Simulation summary

formula & space group & system & method & volume [Å³/atom] & lab value \\
\hline
lead metatantalate & Cmm2 & - & r2SCAN & 13.9 & - \\
Ga3Fe5O12 & P1 & - & PBE & 10.2 & - \\
Ti4NiS8 & C2/m & - & r2SCAN & 17.7 & - \\
FeCl2F & C2 & - & r2SCAN+U & 18.6 & - \\
Al6Ni3Si & R-3m & spin-unpolarized & r2SCAN & 14.1 & - \\
ZrBa2O4 & P4/mmm & - & r2SCAN+rVV10 & 16.9 & ZrBa2O4 (I4/mmm): volume = 17.16 Å³/atom (diffraction) \\
In2SrAs2 & P6_3/mmc & - & PBE & 29.3 & - \\
K2OsI6 & P21/c & - & r2SCAN & 39.6 & - \\